Simulation summary

Task: estimate the PBE+U result for Ni2Zn2OF6 (Fd-3m, #227).
Answer: formation energy -2.19 eV atom⁻¹

Task: estimate the rSCAN result for HFeO2 (Pmn21, #31) (under +6.75% shear between [100] and [001]).
Answer: near-Fermi-level density of states (DOS, window half-width ≈ 0.2 eV) 0.139 states/eV per atom, spin polarization ratio near the Fermi energy -99.99 % and largest local magnetic moment (spin contribution) 0.967 μB
In the lab, HFeO2 (Pnma) shows an ordered moment of 4.45 μB (for Fe, at 15 K, by neutron diffraction, on a powder).

Task: estimate the DFT (PBEsol) result for NiAs-type titanium monosulfide (uniaxial strain ∥ [0001]: +1.6%, transverse dimensions constant).
Answer: mean NN distance 2.467 Å, minimum first-shell coordination distance d_min of S 2.467 Å and distance from S to its farthest first-shell neighbor 2.467 Å

Task: estimate the r2SCAN+D3(BJ) result for ordered SnPtS3.5Se0.5 (Cm, #8).
Answer: calculated Eg (direct) 1.610 eV

Task: estimate the rSCAN result for RuIrCo (P3m1, #156).
Answer: magnetic moment 0.00 μB/atom

Q: What does MACE-MPA-0 (machine-learned potential) give for Ni4AgAuSn2 (P4/mmm, #123) (biaxially strained by +1.5% in the (001) plane, cell otherwise fixed)?
A: The strain energy Es is 5.643 meV/atom and the average in-plane normal stress (+ tensile, − compressive) is 3.896 GPa.

Task: estimate the DFT (PBEsol) result for SiC (Imm2).
Answer: average volume per atom 10.5 Å³ per atom
When SiC (24-layer polytype, R3m) is measured, the volume is 10.37 Å³/atom (diffraction).

Q: What does PET-OMat-S (machine-learned potential) give for LaTaO4 (P2/c) (+1% uniaxial strain along [001], other dimensions held)?
A: The strain energy Es is 1.062 meV/atom and the stress along the uniaxial loading direction (positive for tension) is 2.420 GPa.

Task: estimate the PW91 result for Hf2Zr2S3Se5 (P3m1) (+3% biaxial strain in the (0001) plane).
Answer: conduction-band effective mass 0.55 mₑ

Task: estimate the optB88-vdW result for ZrW3Si2Ge2 (Pmm2, #25) (at the lattice parameters of ZrTi3Si2Ge2).
Answer: near-Fermi-level density of states (DOS, window half-width ≈ 0.2 eV) 0.705 states/eV per atom

Q: What does DFT (PBE) give for CoCrSi2 (P21, #4) (under +2.25% shear between [001] and [010])?
A: The magnetic moment is 0.15 μB/atom.

Task: estimate the DFT (PBE) result for ordered Hf0.5Ti0.5WSi2 (Pmm2, #25).
Answer: formation energy -0.24 eV atom⁻¹